We ran LDA on r²SCAN+rVV10 geometries on a slab model of the orthorhombic Pca21 HfO2 (001) surface (free-standing, 6 cation layers) (bulk polarization along c, 1×2 supercell, F⁻ bound to the positive termination and F in place of O on the negative one, 1 of each per 52 Å² cell) (remark: not checked against measurements; includes the effect of the field from its faces' net charge; rough, as the bare film leaves this phase) and found that its energy change from the bare film (per pair of charges put on the faces, taking up HF and giving off H2O, negative if favorable) is -0.538 eV.

We ran LDA on wurtzite GaN with Ca on 12.5% of the cation sites and Ti on 12.5% of the cation sites (stress-free, one quasi-random Ga36Ca6Ti6N48 cell, uniform polarization reversal through the layered hexagonal structure) (remark: not checked against measurements) and found that its switching barrier is 281.2 meV per formula unit, its energy of the reversed state relative to the start, with the dopants left in place is -2.9 meV per formula unit and its spontaneous polarization (half the charge switched along c) is 126.4 μC/cm².

When a Sn atom (in C4H12N2Sn; bonded to 2 N, and to 2 Cl of the surface) of reacted Sn(NMe2)4 (split into C4H12Cl2N2Sn (with Cl2 from the slab, with no bond to the surface) and 2 × C2H6N (on Si)) on Cl–Si(100)(2×1) with one Si–Cl bond per dimer atom (θ = 0.85 nm⁻²) is calculated with r²SCAN+rVV10 (remark: other products may be lower), the bond length Sn-N is 2.02 Å, the shortest bond length Sn-Cl (to the surface) is 2.38 Å, the longest bond length Sn-Cl (to the surface) is 2.42 Å and the height above the adsorbate-free surface's top heavy atom is 1.7 Å.

We ran PBE0-D3(BJ)//ωB97X-D3(BJ) on the gas-phase dissociative ionization e⁻ + Zn(CH2Ph)Cl → Zn(CH2Ph)⁺ + Cl + 2 e⁻ (remark: not checked against measurements) and found that its thermochemical threshold energy at 0 K is 11.16 eV.

We ran r²SCAN+rVV10 on a slab model of the orthorhombic Pca21 Hf0.5Zr0.5O2 (101) surface (free-standing, 6 cation layers) ([001] polar axis, Hf and Zr on alternating atomic planes, pristine surfaces) (remark: not checked against measurements) and found that its mean bond length in cation layer 1 (counted from the polarization's positive face) is 2.041 Å, its mean bond length in cation layer 2 (counted from the polarization's positive face) is 2.089 Å, its mean bond length in cation layer 3 (counted from the polarization's positive face) is 2.118 Å, its mean bond length in cation layer 4 (counted from the polarization's positive face) is 2.110 Å, its mean bond length in cation layer 5 (counted from the polarization's positive face) is 2.108 Å and its mean bond length in cation layer 6 (counted from the polarization's positive face) is 2.058 Å.

We ran r²SCAN ΔSCF on r²SCAN+rVV10 geometries on a Si atom (bonded to N and 3 C) of intact adsorbed SiMe3(NMe2) on amorphous Al2O3 with 7.2 OH groups/nm² (θ = 0.90 nm⁻²) (remark: not checked against measurements; one small patch, and a learned potential made the glass; the surface is metastable, as it has a lower form) and found that its core-level Si 2p3/2 binding-energy shift (relative to Si bonded to N and 3 C in gaseous SiMe3(NMe2)) is 0.46 eV, its initial-state part of the Si 2p3/2 shift (relative to Si bonded to N and 3 C in gaseous SiMe3(NMe2)) is 1.24 eV and its final-state (screening) part of the Si 2p3/2 shift (relative to Si bonded to N and 3 C in gaseous SiMe3(NMe2)) is -0.78 eV.

We ran PBE0-D3(BJ)//ωB97X-D3(BJ) on the gas-phase dissociative ionization e⁻ + dmbd → CH3C(CH2)CCH2⁺ + CH3 + 2 e⁻ (parent molecule: 2,3-dimethyl-1,3-butadiene) and found that its thermochemical threshold energy at 0 K is 11.06 eV.

When Ag on Si's site in beta-Si3N4 (space group P63/m) (net spin 4 μB at charge +1 and 3 μB at charge 0) is calculated with HSE06 (remark: the spin is unsure; such energies were too low in their lab check), the vertical emission energy if radiative (electron capture at charge +1) is 5.06 eV and the vertical photoionization energy (hole release from charge +1) is 0.71 eV.

We ran RPBE//rev-vdW-DF2 on the decomposition Al(C2H5)Cl* → Al(C2H5)* + Cl* over Al-terminated γ-TiAl(110) and found that its activation barrier from the adsorbed reactant is 0.16 eV.

We ran r²SCAN+rVV10//rev-vdW-DF2 on MnP-type IrSi (space group #62) (remark: has imaginary modes) and found that its energy of formation is -0.72 eV per atom. When it is measured, the formation enthalpy is -127.6 kJ/mol (powder, high-temperature mixing calorimetry).

When gaseous InMe(NH2) (name: amido(methyl)indium) is calculated with binary-encounter-Bethe (BEB) theory on Hartree-Fock orbitals with an ωB97M-V threshold (remark: not checked against measurements), the total electron-impact ionization cross section at 8 eV is 0.117 Å², the total electron-impact ionization cross section at 10 eV is 0.482 Å², the total electron-impact ionization cross section at 12 eV is 1.15 Å², the total electron-impact ionization cross section at 15 eV is 2.20 Å², the total electron-impact ionization cross section at 20 eV is 4.32 Å² and the total electron-impact ionization cross section at 30 eV is 7.06 Å².

When gaseous LiCl⁻ (doublet, anion of: lithium chloride) is calculated with ωB97X-D3(BJ), the Hirshfeld charge on the Li atom is -0.37 e, the Hirshfeld charge on the Cl atom is -0.63 e, the Hirshfeld spin population on the Li atom is 0.98 and the Hirshfeld spin population on the Cl atom is 0.02.

We ran RPBE//rev-vdW-DF2 on the reaction 3/2 Ir(s) + O3(g) → 3/2 IrO2(s) (remark: not checked against measurements) and found that its electronic reaction energy is -4.19 eV, its reaction free energy with each gas at 1 bar (200 °C) is -3.04 eV, its reaction free energy with each gas at 1 bar (300 °C) is -2.82 eV and its reaction free energy with each gas at 1 bar (400 °C) is -2.60 eV.

When the reaction SiCH3* → CH3* + Si* on Si-terminated CoSi2(111) is calculated with r²SCAN+rVV10//rev-vdW-DF2 (remark: the same calculation in rev-vdW-DF2 missed its lab check), the activation barrier from the adsorbed reactant is 1.85 eV.

We ran ωB97X-D3(BJ) on gaseous Hf(NH2)4 (name: tetraamidohafnium) and found that its zero-point energy is 2.647 eV.

We ran r2SCAN on an O atom (bonded to 1 In, 1 Ga and 1 Zn at 1.84 to 2.10 Å) in amorphous In-Ga-Zn oxide (In:Ga:Zn = 2:1:1) (defect-free, quenched sample 2) (remark: such values missed their lab check; a learned potential made the glass) and found that its quadrupole coupling C_Q of ¹⁷O is 4.63 MHz and its field-gradient asymmetry η is 0.65.

When polar orthorhombic (Pca21) Hf0.5Zr0.5O2 with Al on 3.12% of the cation sites and Ta on 3.12% of the cation sites (stress-free, one quasi-random Hf15Zr15AlTaO64 cell) is calculated with HSE06 (remark: not checked against measurements), the mean optical permittivity is 4.54.

We ran ωB97X-D3(BJ) on gaseous InCl(NH2)2⁻ (doublet, anion of: diamidochloroindium) and found that its Hirshfeld charge on the In atom is 0.21 e, its Hirshfeld charge on the Cl atom is -0.49 e, its least positive Hirshfeld charge on one amido ligand is -0.37 e, its most positive Hirshfeld charge on one amido ligand is -0.35 e, its Hirshfeld spin population on the In atom is 0.69 and its Hirshfeld spin population on the Cl atom is 0.07.

When the initial uptake of tetrakis(tert-butoxo)hafnium after the inhibitor butanethiol (100 Pa; a full layer wherever it stays) on bare Cu(111) vs. amorphous Si3N4 (4.3 nm⁻² NH2, 4.3 nm⁻² NH) (under 10 Pa of precursor) is calculated with transition-state theory on optB88-vdW//r²SCAN+rVV10 (no better than guessing on published processes) (remark: r2SCAN+rVV10 missed its lab check on sticking probabilities; first steps on ideal surfaces, not a film's selectivity; one patch of a glass that a learned potential made; the limits are for a further step that takes 1 s or no time; the slab has a lower form; this approach missed its lab check on selectivity; uptake on Cu(111) is rough), the lower limit of log10 of the uptake rate on Cu(111) over that on Si3N4 (150 °C) is -45.3, the lower limit of log10 of the uptake rate on Cu(111) over that on Si3N4 (250 °C) is -38.2, the upper limit of log10 of the uptake rate on Cu(111) over that on Si3N4 (150 °C) is -23.1 and the upper limit of log10 of the uptake rate on Cu(111) over that on Si3N4 (250 °C) is -19.9.

When one K atom on free-standing monolayer h-BN with a single B vacancy whose 3 rim atoms are replaced by O is calculated with rev-vdW-DF2 on r²SCAN+rVV10 geometries (remark: the same calculation in r2SCAN+rVV10 missed its lab check), the binding energy (at its deepest site, against the free atom, positive if bound) is 0.49 eV, the energy relative to the free atom (at the transition state for passing through) is 5.69 eV, the energy relative to an adatom on the pristine sheet (at its deepest site) is -0.27 eV and the energy relative to an adatom on the pristine sheet (at the transition state for passing through) is 5.91 eV.

When cyclo[C(CH2CH3)CH2CH2CH2CH2]_ads → cyclo[C(CH2CH3)CH2CH2CH2CH]_ads + H_ads at the ruthenium (0001) surface is calculated with optB88-vdW//rev-vdW-DF2 (remark: not checked against measurements), the reaction energy (each species adsorbed separately) is -0.65 eV.

We ran ωB97M-V//ωB97X-D3(BJ) on the gas-phase dissociation V(O)Me3⁺ (rearranged) → VMe3⁺ (rearranged) + O (remark: not checked against measurements; unsure, as CCSD(T) disagrees) and found that its dissociation energy at 0 K is 5.42 eV.

We ran PBE0-D3(BJ) on the gas-phase reaction AlH2(SH) → AlH2 + SH (remark: not checked against measurements) and found that its bond dissociation enthalpy at 298 K is 395.1 kJ/mol and its reaction entropy at 298 K and 1 bar is 141 J/(mol K).

We ran rev-vdW-DF2//r²SCAN+rVV10 on the reaction 1/2 H2(g) → H(surface) on clean Ir(100) surface after uptake of 3.4 H atoms/nm² (1.18 nm² slab cell) (remark: r2SCAN+rVV10 missed its lab check) and found that its mean reaction energy (from zero up to this coverage) is -0.66 eV and its mean reaction energy (from 0.9 per nm² up to this coverage) is -0.67 eV.

We ran r2SCAN on Gd,Ce-codoped t-HfO2 (P42/nmc) with 6.25% Gd and 3.12% Ce on the cation sublattice and 1.56% of O sites vacant for charge compensation (zero stress, one Hf29Gd2CeO63 special quasirandom structure (SQS)) (remark: the same calculation in r2SCAN+rVV10 missed its lab check; the tetragonal cell is distorted, and is tetragonal only on average; the cell is held, and may deform if free; linear only in small fields) and found that its mean static permittivity (at fixed strain) is 37.9, its lowest principal static permittivity (at fixed strain) is 20.2, its middle principal static permittivity (at fixed strain) is 38.4 and its highest principal static permittivity (at fixed strain) is 55.0.

When an N atom (bonded to 2 C and Si, and to Si of the surface) of intact adsorbed trimethyl(pyrrolidino)silane on dehydrated a-SiO2 (strained, exposed Si sites, 1.4 free OH nm⁻²) (θ = 0.69 nm⁻²) is calculated with PBEsol ΔSCF on r²SCAN+rVV10 geometries (remark: its lab check passed, but had no case like this; one small patch, and a learned potential made the glass; the surface is metastable, as it has a lower form), the core-level N 1s binding energy (from the vacuum level of the adsorbate-free surface, calibrated to one measured line) is 406.00 eV.

When an O atom (bonded to 1 In and 2 Ga; 2.79 Å from the defect) at an O vacancy holding one H (charge -1; as H on metal; the missing O was bonded to 1 In and 2 Ga; nearest metals Ga at 1.6 Å, Ga at 2.2 Å, In at 2.5 Å, Ga at 2.7 Å and Ga at 3.5 Å) in a-In–Ga–Zn–O with cation ratio In:Ga:Zn = 2:3:1 is calculated with r2SCAN (remark: such values missed their lab check; a learned potential made the glass; it may ionize in a larger cell; metals trap two of the electrons, and in HSE06 such forms are almost never as stable as charge +1), the quadrupole coupling C_Q of ¹⁷O is 3.61 MHz and the field-gradient asymmetry η is 0.55.

When Ti in solid solution in W (space group #229) is calculated with PBEsol on r²SCAN geometries (remark: the same calculation in r2SCAN missed its lab check on differences between solutes), the equilibrium activation energy of diffusion by vacancies, from its most stable site is 5.33 eV.

When the gas-phase reaction Zn(N(CH3)2)(C2H5) → ZnH(N(CH3)2) + C2H4 is calculated with RPBE//PBE0-D3(BJ) (remark: not checked against measurements), the reaction enthalpy at 298 K is 83.7 kJ/mol.

When H_i near the interfaces of the Hf0.5Zr0.5O2/SiO2/Si(001) stack (1.4 Å into the amorphous Hf0.5Zr0.5O2 from interface 3, the second interface of SiO2 with Hf0.5Zr0.5O2, bonded to 1 O at charge +1, bonded to 1 Hf + 1 Zr at charge -1, Fermi level at the VBM of Si, against H2 molecules) is calculated with r2SCAN (remark: one site in one model; not converged with the cell's size; not checked against measurements), the formation energy (charge -1) is 0.35 eV.

When the reaction Al* + 3 F* + PMe3(g) → AlF3(PMe3)(g) at the added Al atom (originally bonded to 5 F) on α-AlF3(01-12) + 1 AlF3 (1.92 nm² slab cell) is calculated with rev-vdW-DF2//r²SCAN+rVV10 (remark: not checked against measurements), the overall reaction energy per atom removed is 1.35 eV.

We ran r²SCAN+rVV10 on the band of the bend of OH bonded to two La (mixed with the bend of OH bonded to three La; the lower in wavenumber of 2 such; one mode per cell) on hydroxylated hexagonal La2O3(0001), with 10.0 OH per nm² (1.2 nm² cell) (remark: one of several forms of this termination) and found that its share of the named motion in the band is 76 %.